{"formula": "orthorhombic In7P3As3Sb", "sg": "Imm2", "case": "neutral Sb-on-P antisite (SbP) (site 2 of 3), calculated in a cell of 28 atoms", "xc": "r2SCAN0", "theoretical largest energy gap near the Fermi level [eV]": 1.278, "theoretical occupied-unoccupied gap [eV]": 1.278}
{"formula": "tetragonal Ag2ClBr", "sg": "I-42d", "case": "S substituting for Cl (SCl), 1/8 substitution", "xc": "r²SCAN", "theoretical largest energy gap near the Fermi level [eV]": 1.151, "theoretical occupied-unoccupied gap [eV]": 0.000}
{"formula": "monoclinic Mg3MoN4", "sg": "C2/m", "case": "neutral vacancy on the N sublattice (VN) (site 2 of 3), calculated in a cell of 48 atoms", "xc": "DD-r2SCANH", "remark": "doubtful", "theoretical largest energy gap near the Fermi level [eV]": 1.893}
{"formula": "monoclinic YCuTe2", "sg": "P2/m", "xc": "DD-r2SCANH", "theoretical largest energy gap near the Fermi level [eV]": 0.961, "theoretical occupied-unoccupied gap [eV]": 0.961, "experimental value": "YCuTe2 (low-temperature trigonal, P-3m1): band gap = 0.6 eV (ceramic)"}
{"formula": "hexagonal chromium dinitride (CrN2)", "sg": "P-6m2", "xc": "HSE", "theoretical largest energy gap near the Fermi level [eV]": 0.473, "theoretical occupied-unoccupied gap [eV]": 0.473}
{"formula": "Sn3PtS4Se4", "sg": "Pm", "xc": "DD-r2SCANH", "theoretical largest energy gap near the Fermi level [eV]": 1.437, "theoretical occupied-unoccupied gap [eV]": 1.437}
{"formula": "CdHg2Te3", "sg": "Pmm2", "case": "neutral Hg vacancy (site 3 of 3), 24-atom cell", "xc": "HSE", "theoretical largest energy gap near the Fermi level [eV]": 0.601, "theoretical occupied-unoccupied gap [eV]": 0.000}
{"formula": "stishovite (silica)", "sg": "P42/mnm", "case": "Zn substituting for Si (ZnSi), 1/8 substitution", "xc": "DFT-LDA", "theoretical largest energy gap near the Fermi level [eV]": 5.434, "theoretical occupied-unoccupied gap [eV]": 0.000, "experimental value": "undoped SiO2 (P42/mnm): optical gap = 8.75 eV (single crystal, 290 K, optical absorption threshold)"}
{"formula": "orthorhombic barium metasilicate (BaSiO3)", "sg": "P212121", "case": "Ge substituting for Si (GeSi), 1/8 substitution", "xc": "MS0", "theoretical largest energy gap near the Fermi level [eV]": 5.089, "theoretical occupied-unoccupied gap [eV]": 5.089}
{"formula": "rhombohedral Ga3Al5P2As6", "sg": "R3m", "case": "neutral vacancy on the Ga sublattice (VGa) (site 1 of 3), calculated in a cell of 48 atoms", "xc": "r²SCAN", "theoretical largest energy gap near the Fermi level [eV]": 0.849, "theoretical occupied-unoccupied gap [eV]": 0.000}
{"formula": "monoclinic Si7C2Ge5", "sg": "C2", "case": "Ga substituting for Si (GaSi) (site 2 of 4), 3.57% Ga-doped", "xc": "HSE", "theoretical largest energy gap near the Fermi level [eV]": 0.897, "theoretical occupied-unoccupied gap [eV]": 0.000}
{"formula": "MgCd3Hg2Te6", "sg": "P1", "xc": "MS1", "theoretical largest energy gap near the Fermi level [eV]": 0.279, "theoretical occupied-unoccupied gap [eV]": 0.279}
{"formula": "orthorhombic tantalum pentoxide (Ta2O5)", "sg": "Pmmn", "case": "Ge substituting for O (GeO) (site 1 of 3), 2.5% Ge-doped", "xc": "DSH", "remark": "doubtful", "theoretical largest energy gap near the Fermi level [eV]": 1.855, "experimental value": "undoped Ta2O5 (phase not stated): band gap = 4.2 eV (300 K)"}
{"formula": "cubic tungsten dinitride (WN2)", "sg": "Fd-3m", "xc": "r2SCAN+D3(BJ)-ATM", "theoretical largest energy gap near the Fermi level [eV]": 0.970, "theoretical occupied-unoccupied gap [eV]": 0.970}
{"formula": "tetragonal CsKCl2F2", "sg": "I4mm", "xc": "HSE", "theoretical largest energy gap near the Fermi level [eV]": 4.687, "theoretical occupied-unoccupied gap [eV]": 4.687}
{"formula": "HfTiSSe3", "case": "two-dimensional structure", "xc": "HSE12", "theoretical largest energy gap near the Fermi level [eV]": 0.963, "theoretical occupied-unoccupied gap [eV]": 0.963}
{"formula": "beta-gallium nitride", "case": "Cr substituting for Ga (CrGa), 1/27 substitution", "xc": "DD-r2SCANH", "remark": "doubtful: the run may have ended in a false, metastable or unconverged electronic or spin state", "theoretical largest energy gap near the Fermi level [eV]": 2.563, "experimental value": "undoped GaN (sphalerite, F-43m): band gap = 3.27 eV"}
{"formula": "tetragonal CsMnF4", "sg": "P4/n", "xc": "GGA-PBEsol", "theoretical largest energy gap near the Fermi level [eV]": 1.052, "theoretical occupied-unoccupied gap [eV]": 1.052}
{"formula": "monoclinic In3Ga6As8Te", "sg": "Cm", "case": "middle pair", "xc": "HSE", "theoretical largest energy gap near the Fermi level [eV]": 0.520, "theoretical occupied-unoccupied gap [eV]": 0.000}
{"formula": "scheelite-type calcium molybdate", "sg": "I41/a", "xc": "HSE", "theoretical largest energy gap near the Fermi level [eV]": 4.851, "theoretical occupied-unoccupied gap [eV]": 4.851, "experimental value": "band gap = 4.76 eV (single crystal, optical absorption edge)"}
{"formula": "trigonal Zn4SSe3", "sg": "P3m1", "case": "neutral vacancy on the Se sublattice (VSe) (site 2 of 3), calculated in a cell of 32 atoms", "xc": "DD-RSH-CAM", "theoretical largest energy gap near the Fermi level [eV]": 2.455, "theoretical occupied-unoccupied gap [eV]": 2.455}
{"formula": "rhombohedral Mg2AgO6I", "sg": "R3", "case": "Cu substituting for Ag (CuAg), 1/4 substitution", "xc": "HSE", "theoretical largest energy gap near the Fermi level [eV]": 2.167, "theoretical occupied-unoccupied gap [eV]": 1.299}
{"formula": "monoclinic Ba2VPO7", "sg": "Cm", "case": "neutral vacancy on the O sublattice (v_O) (site 1 of 5), calculated in a cell of 33 atoms", "xc": "DD-r2SCANH", "theoretical largest energy gap near the Fermi level [eV]": 4.895, "theoretical occupied-unoccupied gap [eV]": 4.895, "net spin magnetisation per cell [μB]": 2, "maximum local spin moment [μB]": 1.318}
{"formula": "monoclinic Zn3SSeTe", "sg": "Pm", "case": "neutral vacancy on the Se sublattice (VSe) (site 1 of 2), calculated in a cell of 24 atoms", "xc": "HSE", "theoretical largest energy gap near the Fermi level [eV]": 1.581, "theoretical occupied-unoccupied gap [eV]": 1.581}
{"formula": "Zn4AuP7", "sg": "P1", "case": "close pair", "xc": "HSE", "theoretical largest energy gap near the Fermi level [eV]": 0.911, "theoretical occupied-unoccupied gap [eV]": 0.911}
{"formula": "monoclinic YSc5Ga2N8", "sg": "Cm", "case": "neutral vacancy on the N sublattice (VN) (site 8 of 8), calculated in a cell of 48 atoms", "xc": "HSE", "theoretical largest energy gap near the Fermi level [eV]": 0.844, "theoretical occupied-unoccupied gap [eV]": 0.000}
{"formula": "CuAu-ordered copper indium sulfide", "xc": "SCAN0", "theoretical largest energy gap near the Fermi level [eV]": 1.979, "theoretical occupied-unoccupied gap [eV]": 1.979, "experimental value": "CuInS2 (chalcopyrite, I-42d): band gap = 1.54 eV (298 K)"}
{"formula": "tetragonal indium tantalate (InTaO4)", "sg": "I41md", "case": "neutral vacancy on the O sublattice (VO) (next to 2 In and 1 Ta), calculated in a cell of 24 atoms", "xc": "DFT-LDA", "theoretical largest energy gap near the Fermi level [eV]": 1.436, "theoretical occupied-unoccupied gap [eV]": 1.436}
{"formula": "BeAg2I4", "sg": "I-42m", "case": "Br substituting for I, 25% Br", "xc": "DD-RSH-CAM", "theoretical largest energy gap near the Fermi level [eV]": 4.629, "theoretical occupied-unoccupied gap [eV]": 4.629}
{"formula": "Hf2ZrTiSe8", "sg": "P1", "case": "neutral Se vacancy (site 8 of 8), 24-atom cell", "xc": "HSE06+D3(BJ)", "theoretical largest energy gap near the Fermi level [eV]": 0.456, "theoretical occupied-unoccupied gap [eV]": 0.021}
{"formula": "CsCrTe2", "sg": "R3m", "xc": "HSE", "theoretical largest energy gap near the Fermi level [eV]": 0.871, "theoretical occupied-unoccupied gap [eV]": 0.871, "maximum local spin moment [μB]": 3.533}
{"formula": "orthorhombic SrMg2CrN4", "sg": "Pmn21", "case": "O substituting for N (ON) (site 1 of 3), 1/16 substitution", "xc": "HSE", "theoretical largest energy gap near the Fermi level [eV]": 2.020, "theoretical occupied-unoccupied gap [eV]": 2.020, "net spin magnetisation per cell [μB]": 1, "maximum local spin moment [μB]": 0.888}